r²SCAN+D3(BJ) run on Sn2S3Se (space group P-3m1) finished: formation energy from the elements = -0.6 eV per atom
SCAN+rVV10 run on ScZr2PdCu2Al3 (space group Amm2) finished: atomic volume = 17 Å^3/atom
AM05 run on tiemannite (HgSe) finished: atomic volume = 29 Å^3/atom; vs experiment: volume 27.98 Å³/atom (diffraction)
OFR2 run on Rb2PdF3Br (space group Amm2) (remark: doubtful) finished: conduction-band effective mass = 1.44 m₀
DFT-PBEsol run on Zn4S2SeTe (space group R3m) finished: Voigt–Reuss–Hill shear modulus = 29.49 GPa, isotropic Young's modulus in the Voigt–Reuss–Hill (VRH) scheme = 76.87 GPa, elastic modulus C11 = 111.3 GPa, elastic modulus C12 = 43.90 GPa, elastic modulus C13 = 38.46 GPa
mBJ run on Cs2Al2Sb2S (space group C2/m) finished: conduction-band effective mass = 0.33 m₀
PBEsol+DMFT run on Au5Ti (space group Cmmm), at 5 GPa finished: largest screened d-shell local moment in the paramagnetic phase = 0.640 Bohr magnetons, largest unscreened (instantaneous) d-shell local moment = 1.727 Bohr magnetons, quasiparticle mass enhancement = 1.431
DFT-PBEsol run on GaWS4 (space group C2/m) finished: Voigt–Reuss–Hill shear modulus = 39.53 GPa, isotropic Young's modulus in the Voigt–Reuss–Hill (VRH) scheme = 98.28 GPa, polycrystalline Poisson's ratio ν (Hill average) = 0.243, polycrystalline longitudinal elastic wave velocity vl = 4.480 km s⁻¹, isotropic aggregate VS = 2.609 km s⁻¹, Debye temperature from elastic wave velocities = 327.6 K
r²SCAN+D3(BJ) run on Bi4S3 (space group R-3m), in the unit cell of Bi4Se3 (remark: without LO-TO splitting) finished: highest-frequency Γ mode without LO–TO splitting = 235 cm-1
SevenNet-0 (machine-learned potential) run on Cu2Au4Ni (space group I4/mmm) (remark: without LO-TO splitting) finished: highest-frequency Γ mode without LO–TO splitting = 218 cm-1
MACE-MPA-0 (machine-learned potential) run on PtLa2CaSr (space group P4/mmm) finished: min. optical phonon freq. at Γ (imag. as negative) = 35.74 cm-1
optB88-vdW run on CoSi2 (space group I4/mcm), at 6 GPa finished: min. optical phonon freq. at Γ (imag. as negative) = 180.6 cm-1
DFT-HSE06 run on RuCo3GeSi3 (space group R3) (remark: doubtful) finished: formation energy from the elements = -0.5 eV per atom
HISS run on AgLaTe (space group P4/nmm), uniaxially strained by +1.5% along [100] finished: min. optical phonon freq. at Γ (imag. as negative) = 38.15 cm-1
r²SCAN+D3(BJ)-ATM run on K2Cs2OIBr (space group I4mm) finished: static dielectric constant κ = 7
PET-OMat-S (machine-learned potential) run on PtCoW (space group Imm2), uniaxially strained by +2% along [010] finished: atomic volume = 14 Å^3/atom
DFT-PBEsol run on Ca2SrNSb (space group P4/mmm) finished: atomic volume = 24 Å^3/atom
DFT-PBEsol run on LaCo2NiCu2 (space group Cccm) finished: mean density of states in a window of roughly ±0.4 eV centred on EF = 1.021 states/eV per atom, electron spin polarization in an energy window around EF = -51.34 %, maximum spin magnetic moment on a single atom = 1.159 Bohr magnetons, mixing enthalpy with respect to P6/mmm LaNi3Cu2 and P6/mmm LaCo3Cu2 = 27.04 meV per atom
LAK run on IrCsSe2 (space group R3m) (remark: doubtful: it includes the strain energy of another functional's geometry) finished: formation energy from the elements = -0.7 eV per atom
DD-r²SCANH run on KGeH3 (space group R3m) finished: calculated Eg (direct) = 3.158 eV
HISS run on Sc5Te (space group P4/mmm) finished: calculated bandgap = 0.0 eV
DFT-PBEsol run on PbHf3O8 (space group I-42m) finished: formation energy from the elements = -2.8 eV per atom
DFT-r2SCAN run on YLaO3 (space group P21/m), in the unit cell of LaScO3 finished: calculated Eg (direct) = 3.916 eV
PBEsol+U run on Zn2HgCdS4 (space group R3m) finished: conduction-band effective mass = 0.12 m₀
PET-OMat-S (machine-learned potential) run on ZrHf3O8 (space group P2/m) finished: Voigt–Reuss–Hill shear modulus = 96.16 GPa, isotropic Young's modulus in the Voigt–Reuss–Hill (VRH) scheme = 249.8 GPa, polycrystalline Poisson's ratio ν (Hill average) = 0.299, polycrystalline longitudinal elastic wave velocity vl = 6.408 km s⁻¹, isotropic aggregate VS = 3.432 km s⁻¹, Debye temperature from elastic wave velocities = 487.9 K
WC run on In2Cu2Co (space group P3m1), in the unit cell of CoAu2In2 finished: mean density of states in a window of roughly ±0.2 eV centred on EF = 0.902 states/eV per atom, electron spin polarization in an energy window around EF = -53.07 %, maximum spin magnetic moment on a single atom = 1.228 Bohr magnetons
DFT-r2SCAN run on MgRbH2F (space group P4/mmm), uniaxial ε_[110] = +2.25%, ε⊥ = 0 finished: min. optical phonon freq. at Γ (imag. as negative) = 147.4 cm-1, average high-frequency dielectric constant = 2.848, long-wavelength refractive index n∞ averaged over polarisation directions = 1.688
DFT-r2SCAN run on AlScN2 (space group R-3m), at 16 GPa finished: a-axis lattice constant = 2.979 Å, lattice constant c = 14.49 Å, density = 4.471 g/cm3, average nearest-neighbor distance ⟨dNN⟩ = 2.073 Å, shortest N–X distance (X in the first shell) = 2.042 Å, largest N–ligand distance in the first coordination shell = 2.164 Å
HSE12s run on Ir2Nb (space group I41/amd) finished: calculated bandgap = 0.0 eV
DD-r²SCANH+SOC run on IrSF (space group R3m) finished: calculated bandgap = 2.2 eV
DFT-r2SCAN run on ZnAlCu2Mg8 (space group P422), uniaxially strained by -0.5% along [001] finished: mean density of states in a window of roughly ±0.4 eV centred on EF = 0.342 states/eV per atom, strain energy = 0.192 meV per atom, uniaxial stress σ (positive in tension) = -0.496 GPa
optB86b-vdW run on NbV5C2N4 (space group Amm2) finished: calculated bandgap = 0.0 eV